DFT results

According to PET-OMAD-S (machine-learned potential), Si6C5Ge (space group Cm) has an average volume per atom of 11.7 Å³ per atom.
According to MACE-MPA-0 (machine-learned potential), spinel O₄V₃ ((001)-plane biaxial strain: +1.2%) has an average volume per atom of 11.6 Å³ per atom.
According to SevenNet-0 (machine-learned potential), ordered Mg₁.₅Zn₀.₅SiO₄ (space group R3̄m) ((0001)-plane biaxial strain: +0.8%) has an average volume per atom of 9.9 Å³ per atom.
According to MACE-MPA-0 (machine-learned potential), Zn2SnGeO6 (space group R3) has an average volume per atom of 10.8 Å³ per atom.
According to PBEsol+D3(BJ), KLaZr2O6 (space group I-42m) (at 4.5 GPa) has an average volume per atom of 13.1 Å³ per atom.
According to PBE, O₆Pb₂SnTi (space group Pmm2) has an average volume per atom of 13.7 Å³ per atom.
At the PBE+D2 level, IMn₂P (space group P6̄m2) (remark: not the ground state) shows an average volume per atom of 18.3 Å³ per atom.
At the PBE level, Al₂BGa₂P₅ (space group R3m) (-4.5% [112̄0] uniaxial strain) shows an average volume per atom of 18.6 Å³ per atom.
At the PBEsol level, Al₅Ti₃ (space group Pmmm) shows an average volume per atom of 15.7 Å³ per atom.
At the PET-OMat-S (machine-learned potential) level, ClH₂Li₂Sb (space group Pm) shows an average volume per atom of 19.1 Å³ per atom.
According to AM05, rutile tin dioxide ((110)-plane biaxial strain: -2%) has an average volume per atom of 11.9 Å³ per atom. As measured, unstrained SnO2 (P42/mnm) has a volume of 11.92 Å³/atom (diffraction).
At the LDA level, O₆TiZr₂ (space group Immm) (under an applied pressure of 7.5 GPa) shows an average volume per atom of 9.8 Å³ per atom.
At the PBEsol level, TaWMo2Si8 (space group Pmmm) shows an average volume per atom of 13.6 Å³ per atom.
According to EAM (force field), CoNi₂Pt (space group Pmmm) has an average volume per atom of 11.6 Å³ per atom.
According to CHGNet 0.3.0 (machine-learned potential), LaNi4Cu (space group P-6m2) (+0.5% uniaxial strain along [0001]) has an average volume per atom of 14.5 Å³ per atom.
According to MACE-MPA-0 (machine-learned potential), ordered Ti₀.₅Zr₀.₅C (space group R3̄m) has an average volume per atom of 11.8 Å³ per atom.
According to SevenNet-0 (machine-learned potential), Al₂LaO₆Y (space group I4̄2m) ((001)-plane biaxial strain: -0.5%) has an average volume per atom of 10.7 Å³ per atom.
According to MACE-MPA-0 (machine-learned potential), HfZrGe2O8 (space group I-4) (-1.5% uniaxial strain along [110]) has an average volume per atom of 10.7 Å³ per atom.
According to PBEsol, ordered Mg₀.₂₅Cd₀.₂₅Zn₀.₅O (space group Amm2) (-0.8% [010] uniaxial strain) has an average volume per atom of 13.4 Å³ per atom.
According to PBEsol, perovskite barium stannate has an average volume per atom of 14.3 Å³ per atom. In experiments on it, the volume is 13.87 Å³/atom (diffraction).
At the optB88-vdW level, tungsten disulfide (space group P6₃/mmc) ((0001)-plane biaxial strain: +3.6%) shows an average volume per atom of 19.5 Å³ per atom. Measurements on unstrained WS2 (P63/mmc) find a volume of 17.68 Å³/atom (diffraction).
According to PET-OMAD-S (machine-learned potential), O₅TiW (space group Pmn2₁) has an average volume per atom of 13.1 Å³ per atom.
At the PBE level, As₂In₃Sb (space group P3m1) shows an average volume per atom of 32.1 Å³ per atom.
According to PET-OMat-S (machine-learned potential), TiMoN2 (space group P-3m1) has an average volume per atom of 9.9 Å³ per atom.